Calculated properties

| formula | symmetry | system | theory | remark | result | experiment |
|---|---|---|---|---|---|---|
| ScInN₂ | R3̄m | - | PET-OMat-S (machine-learned potential) | - | compression modulus 176 GPa | - |
| zinc-blende GaAs | F-43m | - | PBE | - | volume 23.7 Å³ per atom | volume 22.59 Å³/atom (diffraction) |
| Mg₈Sn₃Si | Pm3̄m | - | PBEsol | - | speed of sound (shear waves, polycrystal) 2.983 km/s; Debye temperature (elastic) 339.6 K | - |
| rock-salt HfC | Fm3̄m | +3% strain along the [001] axis, no transverse cell relaxation | PBEsol | - | electronic DOS in a window of about ±0.2 eV centered on the Fermi energy 0.147 states/eV per atom; free-carrier plasma energy averaged over all directions 3.563 eV; Drude ħω_p (ab-plane component) 3.536 eV; ω_p ∥ c 3.615 eV; orientation-averaged ρλ product 27.20 10⁻¹⁶ Ω m²; in-plane ρλ product 28.29 10⁻¹⁶ Ω m² | - |
| HfGa2 | P6/mmm | - | PET-MAD-S 1.6 (machine-learned potential) | doubtful: it relaxed to a cell whose proportions differ from the given one's by over 8% | C11 87.67 GPa; C12 98.08 GPa; C13 74.87 GPa; C33 120.5 GPa; C44 81.79 GPa | - |
| AuIn2 | Fm-3m | -2% biaxial strain in the (001) plane | PBEsol | doubtful | strain energy 3.899 meV/atom | - |
| GaAlSb₂ | P4̄m2 | under biaxial strain of +2.4% in the (001) plane, other dimensions fixed | PBE+D3 | - | strain energy 11.87 meV/atom; average in-plane normal stress (+ tensile, − compressive) 2.495 GPa | - |
| TiCd | P4/nmm | - | PBEsol | - | electronic DOS in a window of about ±0.2 eV centered on the Fermi energy 0.574 states/eV per atom; C11 193.5 GPa; C12 36.44 GPa; C13 68.22 GPa; C33 136.0 GPa; C44 55.71 GPa | - |
| MoSi2-type Ti₂Pd | - | under biaxial strain of +1.5% in the (001) plane, other dimensions fixed | LDA (VWN) | - | electronic DOS in a window of about ±0.2 eV centered on the Fermi energy 0.646 states/eV per atom; average v_F 4.092 10⁵ m/s | - |
| B₂AlN₃ | I4̄m2 | - | rSCAN | - | volume 7.3 Å³ per atom | - |
| CsLaS2 | R-3m | - | LDA | - | calculated bandgap energy 2.21 eV | - |
| zinc-blende ZnO | - | +2% uniaxial deformation along [001] | PBEsol | - | compression modulus 145 GPa | unstrained ZnO (wurtzite, P63mc): bulk modulus 139 GPa |